Simulation summary

Task: estimate the DFT (r2SCAN) result for intermetallic Ca2Mg3In (R-3m, No. 166).
Answer: density 2.73 g cm⁻³, energy relative to competing phases 18 meV atom⁻¹, energy of cohesion 2.22 eV per atom and DOS at EF 0.59 per eV per atom

Task: estimate the HSE06+D3 result for PbSb3OSe4F (C2/m, No. 12).
Answer: calculated band-gap energy 1.21 eV

Q: What does r2SCAN with the gap of HSE06, with independent particles give for ThCN (C2/m, No. 12)?
A: The 193 nm k value of the film is 1.69 and the film refractive index at 193 nm is 2.15.

Q: What does optB86b-vdW give for the titanium fluoride TiF2 (P63/mmc, No. 194)?
A: The calculated band-gap energy is 1.34 eV.

Q: What does r2SCAN+rVV10 give for the (102) facet of TlNbI3BrCl2 (P1, No. 1)?
A: The E_surf is 0.16 J/m².

Task: estimate the r2SCAN+rVV10 result for the (12-31) facet of intermetallic TiMo2 (P-3m1, No. 164).
Answer: work function Φ 3.94 eV

Task: estimate the r2SCAN+U result for the nickel platinum oxide NiPtO3 (R3c, No. 161) (temperature: 300).
Answer: relative weight of four-phonon processes in the scattering of heat-conducting phonons at room temperature (r2SCAN+U Boltzmann transport) 2.3 % and MFP above which phonons contribute half of κL at room temperature from the Boltzmann transport equation with r²SCAN+U 243.9 nm

Q: What does perturbation theory (r2SCAN) give for the indium selenide In2Se3 (Cc, No. 9) (temperature: 600, bands: hse06, carriers: electrons, doping: 19)?
A: The ε_inf specified in the AMSET settings is 8.5.

Q: What does Boltzmann transport with scattering in proportion to the density of states (r2SCAN's bands fitted to HSE06's, with spin-orbit coupling) give for Ag2HgGeTe4 (I-4, No. 82)?
A: The n-type Seebeck coefficient S (n = 10²⁰ cm⁻³, T = 300 K, scattering rate ∝ DOS) is 41 uV/K and the S (p = 10²⁰ cm⁻³, T = 300 K, τ⁻¹ ∝ DOS) is 57 uV/K.

Q: What does DFT (r2SCAN) give for the rhodium hydride Rh2H (R-3m, No. 166) (remark: the magnetic order is undecided)?
A: The maximum atomic magnetic moment μ_max is 0.57 μ_B, the Js is 0.51 T, the absolute spin polarisation at the Fermi level is 25 % and the energetic preference for ferromagnetism over the lowest-lying alternative ordering is 2 meV per magnetic atom.

Q: What does DD-RSH-CAM with spin-orbit coupling give for delafossite CuAlO2 (R-3m, No. 166)?
A: The calculated difference between the lowest direct and fundamental band gaps (E_dir − Eg) in DD-RSH-CAM is 0.89 eV.

Q: What does r2SCAN+rVV10 give for WSeS (P-3m1, No. 164)?
A: The atomic volume is 19.4 Å³ per atom.

Task: estimate the r2SCAN, from the optical spectrum result for MnHf2S4 (Fd-3m).
Answer: free-carrier plasma frequency ωp 3.13 eV

Q: What does DFT (r2SCAN) give for the (111) surface of Sm2Zr2O7 (Fd-3m) (remark: may be polar)?
A: The E_surf is 1.59 J/m².

Task: estimate the hybrid DFT (HSE06) result for PF3 (Pna21, No. 33).
Answer: calculated minimum direct band gap 7.28 eV

Task: estimate the DFT (r2SCAN) result for the tungsten sulfide W3S4 (R-3, No. 148).
Answer: density 8.40 g cm⁻³, energy relative to competing phases 184 meV atom⁻¹, energy of cohesion 5.70 eV per atom and DOS at EF 0.49 per eV per atom

Task: estimate the DFT-PBEsol result for the (100) facet of Ba4GaAl5MoO16 (I-4m2, No. 119).
Answer: E_surf 1.02 J/m²

Q: What does hybrid DFT (HSE06) give for Be5Si2N6 (P21212)?
A: The atomic volume is 7.6 Å³ per atom.

Task: estimate the Boltzmann equation in PET-MAD, on a structure that the potential relaxed and DFT didn't result for Ag2BaSiTe4 (I222) (temperature: 300).
Answer: average phonon broadening relative to mode frequency at room temperature from the BTE with a machine-learning force field 18.22 %

Task: estimate the hybrid DFT (HSE06) result for the zirconium tin oxide ZrSnO4 (P-421m, No. 113).
Answer: calculated minimum direct band gap 4.54 eV, calculated energy gap including spin-orbit interaction 4.54 eV, density 6.11 g cm⁻³ and energy relative to competing phases 60 meV atom⁻¹

Task: estimate the DFT (r2SCAN) result for Al2W3(PO4)2S6 (P321).
Answer: electronic part of the relative permittivity at the r²SCAN level 5.71

Q: What does DFT (r2SCAN) give for the (10-11) facet of intermetallic MgCu2Sn (P63/mmc, No. 194)?
A: The work function Φ is 4.07 eV.

Task: estimate the DFT-PBEsol result for Ti6Be2BC6 (R-3m).
Answer: density 4.55 g cm⁻³, energy relative to competing phases 95 meV atom⁻¹ and DOS at EF 0.20 per eV per atom

Task: estimate the r2SCAN+rVV10 result for wilkmanite (Ni3Se4).
Answer: density 6.99 g cm⁻³, energy relative to competing phases 33 meV atom⁻¹, energy of cohesion 3.99 eV per atom and DOS at EF 0.42 per eV per atom
Experiment gives it a density of 6.96 g/cm³ (wilkmanite, X-ray density).

Task: estimate the r2SCAN+rVV10 with the gap of HSE06, with independent particles result for ordered KInTe0.5S1.5 (C2/c, No. 15).
Answer: 193 nm k value of the film 1.48 and film refractive index at 193 nm 2.35

Q: What does hybrid DFT (HSE06) give for Ge3N4 (P-43m, No. 215)?
A: The calculated minimum direct band gap is 3.16 eV.

Q: What does DFT (r2SCAN) give for the manganese titanium telluride MnTiTe2 (P-6m2, No. 187)?
A: The formation energy from the elements is -0.49 eV per atom.

Task: estimate the hybrid DFT (HSE06) result for the lithium vanadium oxide LiVO3 (Cc, No. 9).
Answer: calculated band-gap energy 4.66 eV
Measurements on LiVO3 (C2/c) find a band gap of 3.1 eV (powder, 295 K, diffuse reflectance).

Task: estimate the r2SCAN+U result for Rb5Cu5O8(O2)2 (C2/m).
Answer: formation energy from the elements -0.97 eV per atom

Task: estimate the DFT (r2SCAN) result for the gadolinium iron oxide GdFe3O6 (P21/c, No. 14).
Answer: atomic volume 11.1 Å³ per atom

Q: What does DFT (r2SCAN) give for the rubidium lanthanum indium iodide RbLaIn4I8 (Pnnm, No. 58)?
A: The electronic part of the relative permittivity at the r²SCAN level is 5.13.

Q: What does DFT (r2SCAN) give for the scandium aluminum oxide ScAl3O6 (C2/m, No. 12)?
A: The atomic volume is 14.7 Å³ per atom.